DFT results

formula  symmetry  case  functional  remark  result  experiment
Sr$_{2}$Au$_{2}$Bi  Cmmm  -  WC  doubtful: it includes the strain energy of another functional's geometry  formation energy -0.8 eV/atom  -
CaMgYZn  F$\bar{4}$3m  -  AM05  -  density of states within about 0.4 eV of the Fermi level 0.760 states/eV per atom  -
β-platinum dioxide  -  (001)-oriented surface, 7.9 Å film  DFT (PBEsol)  -  work function 5.7 eV  -
Mo2RuTe4  P-1  (001) surface, 14.1 Å film  hybrid DFT (HSE06)  -  computed band gap 0.6 eV  -
Mo$_{4}$Cr  I4/m  (110)-oriented surface, 9.7 Å film  HISS  doubtful: it includes the strain energy of another functional's geometry  surface energy 3.9 J/m2  -
chalcopyrite zinc silicon arsenide  -  point defect Mg$_{\mathrm{Zn}}$, 1 in 10  hybrid DFT (HSE06)  -  computed widest gap near the Fermi level 1.801 eV; computed gap between filled and empty levels 1.801 eV  undoped ZnSiAs2 (I-42d): band gap 1.7 eV
TaFeSi  Pnma  (100)-oriented surface, 12.2 Å film  DFT (r2SCAN)  doubtful  density of states within about 0.2 eV of the Fermi level 0.532 states/eV per atom; spin polarisation near the Fermi level -0.07 %; largest spin moment on one atom 2.693 μB  -
TiV$_{2}$Cr  P4/mmm  (110)-oriented surface, 4.1 Å film  DFT (r2SCAN)  -  work function 4.5 eV  -
WPt2Ge3  Pmc21  -  DFT (PBEsol)  -  volume 16 Å³/atom  -
TaMoN  P4/nmm  (101)-oriented surface, 11.4 Å film  DFT (r2SCAN)  -  mean distance to the nearest neighbour 2.143 Å; distance between the film's outermost nuclei 10.32 Å; shortest distance between two atoms 1.991 Å  -
RbKSe$_{5}$  Cm  (010)-oriented surface, 21.0 Å film  rev-vdW-DF2  doubtful: it includes the strain energy of another functional's geometry  surface energy 0.4 J/m2  -
Cs$_{4}$RhO$_{4}$  I4/m  -  DFT (PBEsol)  not the ground state; without LO-TO splitting  highest zone-center phonon 620 cm-1  -
MgV$_{4}$O$_{8}$  Pm  neutral point defect Va$_{\mathrm{O}}$ (site 5 of 8), 26-atom cell  r2SCAN+D3(BJ)-ATM  doubtful: the average over energy may be far from the value at the Fermi level itself, and can even change the other way  spin polarisation near the Fermi level 90.64 %  -
Cu$_{5}$SnAs  P4/mmm  point defect Pb$_{\mathrm{As}}$, 1 in 4  r2SCAN+SOC  -  density of states within about 0.4 eV of the Fermi level 0.291 states/eV per atom  -
In3AlN2As2  Cm  (010) surface, 7.3 Å film  hybrid DFT (HSE06)  doubtful: it includes the strain energy of another functional's geometry  surface energy 0.3 J/m2  -
Fe3Ir  Pmmn  -  PET-OMat-S (machine-learned potential)  without LO-TO splitting  highest zone-center phonon 243 cm-1  -
full-Heusler MnCo$_{2}$Al  -  point defect Rh$_{\mathrm{Co}}$, 1 in 16  DFT (PBEsol)  -  density of states within about 0.4 eV of the Fermi level 0.688 states/eV per atom; spin polarisation near the Fermi level 68.51 %; net spin moment of the cell 32.09 μB; largest spin moment on one atom 2.645 μB  -
Rb2ZnGe  Cmcm  -  r2SCAN+SOC  -  electron effective mass 0.35 m_e  -
ordered Hf$_{0.6}$Zr$_{0.4}$C  I4/mmm  -  DFT (PBEsol)  -  lowest optical phonon at the zone centre (negative if imaginary) 95.62 cm⁻¹  -
C40 tantalum disilicide  -  (11$\bar{2}$0)-oriented surface, 10.3 Å film  DFT (r2SCAN)  -  work function 4.2 eV  TaSi2 (P6222): work function 4.71 eV (298 K)
ordered Hf$_{0.5}$Ti$_{1.5}$Al  P$\bar{3}$m1  -  SOGGA  -  density of states within about 0.4 eV of the Fermi level 0.980 states/eV per atom; shear modulus (Hill average) 73.32 GPa; Young's modulus (Hill average) 183.3 GPa; elastic constant C11 228.4 GPa; elastic constant C12 97.96 GPa; elastic constant C13 56.73 GPa  -
Zr2CoGa  P21/m  -  DFT (LDA)  doubtful: it includes the strain energy of another functional's geometry  formation energy -0.5 eV/atom  -
hexagonal Ti$_{3}$Sn  -  point defect Ga$_{\mathrm{Sn}}$, 1 in 6  DFT (r2SCAN)  -  density of states within about 0.4 eV of the Fermi level 1.048 states/eV per atom  -
ordered Hf$_{1.5}$Zr$_{0.5}$Co  Pmc2$_{1}$  (110)-oriented surface, 7.6 Å film  DFT (PBEsol)  -  surface energy 2.2 J/m2  -
In5Sn6  C2/m  -  SOGGA  -  density of states within about 0.4 eV of the Fermi level 0.493 states/eV per atom  -
SrFeCr$_{2}$O$_{8}$  P$\bar{3}$  point defect Cl$_{\mathrm{O}}$ (1-fold site), 1 in 24  DFT (r2SCAN)  -  lattice constant a 5.453 Å; lattice constant c 6.782 Å; mean distance from the doped site to its nearest neighbour 2.220 Å; change in volume per atom 2.247 %  -
Y3PBi2  P-3m1  (10-10) surface, 10.9 Å film  DFT (r2SCAN)  -  density of states within about 0.2 eV of the Fermi level 0.446 states/eV per atom  -
SrRhCoAs2  I-4m2  (100) surface, 5.9 Å film  hybrid DFT (HSE06)  -  density of states within about 0.2 eV of the Fermi level 0.449 states/eV per atom  -
Pb$_{2}$CdSnTe$_{4}$  P4/mmm  -  rMS-RPBEl  doubtful  density of states within about 0.4 eV of the Fermi level 0.168 states/eV per atom  -
Ba$_{4}$Ag$_{2}$Ga  R$\bar{3}$m  neutral point defect Vac$_{\mathrm{Ga}}$, 28-atom cell  DFT (r2SCAN)  -  mean outward shift of the defect site's first shell of neighbours 0.075 Å; largest shift of a host atom 0.082 Å  -
Mg$_{2}$In$_{3}$MnS$_{8}$  R$\bar{3}$m  point defect Ca$_{\mathrm{Mg}}$, 1 in 4  DFT (r2SCAN)  -  density of states within about 0.4 eV of the Fermi level 0.122 states/eV per atom; spin polarisation near the Fermi level 99.67 %; net spin moment of the cell 8 μB; largest spin moment on one atom 4.379 μB  -
Br4 Cl2 Ir1 K2  C2/m  -  DFT (PBEsol)  -  magnetic moment 0.1 μB/atom  -